DFT results

We ran r2SCAN+rVV10 on La₅Cu₃GaSi₄BrF (space group R3̄m) and found that its D_calc is 5.79 g/cm3, its decomposition energy (negative if stable) is 29 meV per atom, its energy of cohesion is 5.07 eV/atom and its N(EF) is 0.49 per eV per atom.
When Cr3Au2Si6 (space group Immm) is calculated with DFT-r2SCAN, the volume is 13 Å3/atom.
When HgSiTe₂ (space group I4/mcm) is calculated with r2SCAN+rVV10, the K0 is 15 GPa.
We ran DFT-HSE06 on beta-MoO3 (space group P21/c) and found that its calculated band gap is 3.0 eV. Measurements on MoO3 (orthorhombic layered, Pnma) find a band gap of 3.0 eV.